First-principles data

Sr₃MoO₆ (strontium molybdenum oxide) (C2/m, No. 12) | GW (G₀W₀@r²SCAN) | theoretical band-gap energy 3.92 eV
Cu2CdSnSe4 (C2) | HSE06+D3(BJ) | theoretical band-gap energy 0.00 eV [experimental value: Cu2CdSnSe4 (tetragonal, I-42m): band gap 0.96 eV]
TlMoOCl₄ (C2, No. 5), uniaxially strained by +3% along [001] | r²SCAN50 | theoretical band-gap energy 4.52 eV
In₄Ca₄AsP₃ (Pm, No. 6) | hybrid DFT (HSE06) | theoretical band-gap energy 0.00 eV
ZnPtF₆ (zinc platinum fluoride) (P-31c, No. 163) | DFT-PBEsol | theoretical band-gap energy 2.08 eV
C6H12N2PdS4 (P-1), -1% biaxial strain in the (100) plane | HSE06+D3 | theoretical band-gap energy 3.42 eV
C8H12O4 (P-1), at 2 GPa | TASK | theoretical band-gap energy 3.92 eV
TaO2 (I41/amd) | DFT-PBEsol | theoretical band-gap energy 0.00 eV [experimental value: TaO2 (P42/mnm): band gap 0.3 eV (film, spectroscopic ellipsometry)]
YFeO3 (Imma) | DFT (r2SCAN) | theoretical band-gap energy 0.00 eV [experimental value: YFeO3 (Pnma): band gap 2.6 eV (n-type electrode)]
Zr₃Te (zirconium telluride) (I-4, No. 82) | hybrid DFT (HSE06) | theoretical band-gap energy 0.00 eV
YLaO₂Te (I4mm, No. 107), biaxial ε∥ = -2.4%, (001) plane | r²SCANh | theoretical band-gap energy 2.48 eV
Cd₄MgS₄Te (R3m, No. 160), uniaxially strained by -1.2% along [0001] | AM05 (remark: doubtful: the gap is so narrow that the bands may be crossed or inverted) | theoretical band-gap energy 0.09 eV
NaBeAs (P63/mmc) | hybrid DFT (HSE06) | theoretical band-gap energy 2.00 eV
ScAlBr₆ (scandium aluminum bromide) (Fm-3m, No. 225), using the ScGaBr₆ cell parameters | DD-r²SCANH | theoretical band-gap energy 3.31 eV
C₁₂H₁₀Cl₂ZnN₂O₄ (P-1, No. 2) | DD-PBE0 | theoretical band-gap energy 5.24 eV
Pb₃Y₂MoO₉ (lead yttrium molybdenum oxide) (P-3m1, No. 164) | evGW0@r²SCAN | theoretical band-gap energy 2.96 eV
Ti₃S₂SeTe₃ (R3, No. 146), using the Hf₃S₂SeTe₃ cell parameters | HSEsol | theoretical band-gap energy 0.37 eV
FeSi₂ (iron silicide) (Cmce, No. 64), pressurized to 4 GPa | M08-SO | theoretical band-gap energy 3.83 eV [experimental value: FeSi2 (Cmce) at ambient pressure: band gap 0.88 eV (thermal gap extrapolated to 0 K, intrinsic range, resistivity vs temperature)]
Ta-Ti-W compound Ta₃Ti₂W₃ (Immm, No. 71), uniaxially strained by -0.8% along [001] | BLYP | theoretical band-gap energy 0.00 eV
Sr₂OTe (P4/nmm, No. 129), pressurized to 2 GPa | B3LYP | theoretical band-gap energy 3.26 eV
Cs₂UI₆ (cesium uranium iodide) (P-3m1, No. 164) | v2-sregTM | theoretical band-gap energy 0.61 eV
C₆H₄BClF₃AsO₂ (C2/c, No. 15) | HSE06+D3 | theoretical band-gap energy 3.84 eV
NaCl-type KBr, uniaxially strained by -1.5% along [111] | evGW0@r²SCAN | theoretical band-gap energy 7.72 eV [experimental value: unstrained KBr (rock salt, Fm-3m): band gap 7.4 eV (mostly low-temperature values)]
TaLaN₂O (Fmmm, No. 69) | mBJ | theoretical band-gap energy 1.38 eV [experimental value: TaLaN2O (perovskite): optical gap 2.0 eV (powder, 298 K, diffuse reflectance onset)]
Mg₂AlSi₂ (magnesium aluminum silicide) (Immm, No. 71), uniaxially strained by +0.8% along [010] | DFT-PBEsol | theoretical band-gap energy 0.00 eV
C₃H₉IGe (P2₁/m, No. 11) | HSE12 | theoretical band-gap energy 5.49 eV
Y₂ScAlO₆ (yttrium scandium aluminum oxide) (R-3, No. 148), uniaxially strained by +1.6% along [0001] | PBE0 | theoretical band-gap energy 7.09 eV
Cr5NiTe8 (P2/m), -1% biaxial strain in the (001) plane | DFT-PBEsol | theoretical band-gap energy 0.00 eV
RbLaS₂ (rubidium lanthanum sulfide) (R-3m, No. 166) | hybrid DFT (HSE06) | theoretical band-gap energy 3.50 eV [experimental value: RbLaS2 (R-3m): band gap 3.84 eV (doped, band edge in photoluminescence excitation)]
C₁₀H₄O₂Se₄ (P-1, No. 2) | HSE06+D3 | theoretical band-gap energy 1.55 eV
Al₂GaPdIr₂Ta₃ (Amm2, No. 38) | DFT (LDA) | theoretical band-gap energy 0.00 eV
4H-ZnS, biaxial ε∥ = +0.5%, (11-20) plane | DFT-PBEsol | theoretical band-gap energy 2.06 eV [experimental value: unstrained ZnS (4H, P63mc): band gap 3.85 eV]